First-principles data

| Formula | Symmetry | Functional | Formation energy per atom [eV/atom] | experiment |
|---|---|---|---|---|
| Mg2Zr7Pt | P4mm | DFT (r2SCAN) | -0.21 | - |
| PtMnRb2F6 | I4/mmm | r2SCAN+U | -2.47 | - |
| BaCaHg4P4 | I-4m2 | DFT (r2SCAN) | -0.51 | - |
| chromium(II) chloride | Pnnm | DFT (PBE) | -0.98 | formation enthalpy -395.4 kJ/mol (orthorhombic, 298 K) |
| SrLi4Te3 | R-3m | DFT (PBE) | -1.22 | - |
| WLiN2 | P63/mmc | DFT (r2SCAN) | -0.69 | - |
| WCrMn3N5 | P21 | r2SCAN+rVV10 | -0.59 | - |
| SnCuPd2 | Pmma | DFT (r2SCAN) | -0.32 | - |
| VCoO3 | Cc | r2SCAN+U | -1.96 | - |
| Y2LaGe6 | Immm | DFT (r2SCAN) | -0.67 | - |
| Co4K3F13 | I4/mmm | DFT (r2SCAN) | -2.48 | - |
| KSr2Ga6 | P6/mmm | DFT (r2SCAN) | -0.43 | - |
| BeGeN2 | Pca21 | DFT (r2SCAN) | -0.76 | - |
| thallium(I) iodate | R3m | DFT (PBE) | -0.52 | formation enthalpy -267.4 kJ/mol, or -0.5542 eV/atom (298.15 K, evaluated thermochemical data) |
| VPt | P4/mmm | DFT (PBE) | -0.56 | - |
| NiTiGe | P63/mmc | DFT (r2SCAN) | -0.61 | - |